Simulation summary

1. cubic La12Ni6Pb (Im-3, No. 204): DFT-PBE volume 28 Å³/atom
2. orthorhombic WTi3Si4 (Pmm2, No. 25), under uniaxial strain of -1.5% in the [001] direction, other dimensions fixed: DFT-r2SCAN mean distance to the nearest neighbour 2.610 Å, shortest distance from Si to its first shell of neighbours 2.589 Å, longest distance from Si to its first shell of neighbours 3.003 Å
3. C15 lanthanum dialuminide, at 6 GPa: DFT-r2SCAN volume 21 Å³/atom
4. rhombohedral TaNb3N4 (R-3m, No. 166): DFT-PBEsol volume 11 Å³/atom
5. orthorhombic SnPbO3 (Amm2, No. 38): MACE-MPA-0 (machine-learned potential) volume 14 Å³/atom; vs experiment: SnPbO3 (Fd-3m): volume = 15.39 Å³/atom (diffraction)
6. rhombohedral TiWCB (R3m, No. 160): PET-MAD-S 1.6 (machine-learned potential) shear modulus (Hill average) 161.0 GPa, Young's modulus (Hill average) 396.5 GPa, elastic constant C11 463.2 GPa, elastic constant C12 135.8 GPa, elastic constant C13 155.7 GPa, elastic constant C33 393.2 GPa
7. orthorhombic SnO (stannous oxide) (Pbcm, No. 57): rev-vdW-DF2 density 6.162 g/cm³, mean distance to the nearest neighbour 2.157 Å, lattice constant a 5.872 Å, lattice constant b 5.516 Å, lattice constant c 4.484 Å, mean distance from the Sn site to its 4 nearest neighbours 2.274 Å; vs experiment: SnO (tP4, P4/nmm): density = 6.45 g/cm³
8. NiBr2 (P-3m1): rev-vdW-DF2 lattice constant a 3.650 Å, lattice constant c 6.028 Å, density 5.217 g/cm³, mean distance to the nearest neighbour 2.533 Å; vs experiment: NiBr2 (R-3m): density = 5.098 g/cm³ (300 K)
9. monoclinic InGaAlP3 (Cm, No. 8), -0.8% isotropic strain within the (100) plane: PBE0@PBE computed band gap 2.7 eV
10. tetragonal BaCuSF (barium copper sulfur fluoride) (P4/nmm, No. 129): r²SCAN+D3(BJ) volume 19 Å³/atom
11. CrI2, sheet: revPBE (remark: doubtful) mean electron effective mass 1.10 m_e
12. hexagonal Zr4AlN3 (P63/mmc, No. 194): PET-OMat-S (machine-learned potential) (remark: without LO-TO splitting) highest zone-center phonon frequency 513 cm-1